Simulation summary

Cd₅HgSbSe₅ (No. 146), close pair by HSE06 → computed E_gap (HOMO-LUMO) 0.000 eV
CuGaAl (P4/nmm), (100) surface, 4.1 Å film by optB88-vdW → work function 4.69 eV
RuPS (001) (No. 14), 8.1 Å film by r2SCAN → work function 4.97 eV
ordered Sn₀.₃₇₅Si₀.₁₂₅Ge₀.₅ (No. 38), neutral germanium-on-tin antisite (Ge_Sn) (next to 2 Ge and 2 Sn), 32-atom cell, from the pure elements by HSE06 (remark: doubtful: it includes the strain energy of another functional's geometry) → E_form -0.23 eV
HfOsAs (No. 157) by TASK → electronic density of states near the Fermi level (within about 0.4 eV) 0.399 states/eV per atom
Bi₂Al₄O₉ (No. 55), bismuth-site ruthenium (Ru_Bi), 1 in 4 by HSE06 → length of lattice vector a 7.696 Å, b-axis lattice constant 8.083 Å, unit-cell parameter c 5.687 Å, mean distance between the dopant and its 4 nearest neighbours 1.998 Å, volume change per atom -1.196 %
MgO (No. 8) by SevenNet-0 (machine-learned potential) → V/N 12.3 Å3/atom [measured: MgO (Fm-3m): volume 9.35 Å³/atom (300 K, diffraction)]
ordered InCl₀.₆I₀.₄ (No. 12) by HSE06 → formation enthalpy -0.71 eV atom⁻¹
KBaTa₂O₆ (No. 139), oxygen-site carbon (C_O), 1 in 18 by HSE06 → substitution energy E_sub 5.85 eV
LiBaBi (100) (No. 129), 10.0 Å film by r2SCAN → valence band maximum below the vacuum level 3.08 eV
Ti2V2Si3 (C2/m) by r2SCAN → mean Si–neighbor distance (6 nearest neighbors) 2.470 Å
MnRh₂S₄ (No. 141), rhodium-site aluminum (Al_Rh), 1 in 8 by HSE06 → computed maximum bandgap in the neighbourhood of the Fermi energy 1.948 eV, computed E_gap (HOMO-LUMO) 1.948 eV, M_tot per cell 0.000 Bohr magnetons, largest single-site spin moment (m_max) 4.417 Bohr magnetons
Ba3VO5 (I4/mcm), neutral Ba vacancy (10-fold site), 36-atom cell by r2SCAN+D3(BJ)-ATM → M_tot per cell 2 Bohr magnetons, largest single-site spin moment (m_max) 0.730 Bohr magnetons
CaZn₃Al (No. 107) by PET-MAD-S 1.6 (machine-learned potential) → formation enthalpy -0.27 eV atom⁻¹
Ba₃Ti₂O₆ (101) (No. 139), 11.7 Å film by r2SCAN → γ_surf 0.91 J m-2
BaPdIn (No. 12) by LDA (remark: doubtful: it includes the strain energy of another functional's geometry) → formation enthalpy -0.62 eV atom⁻¹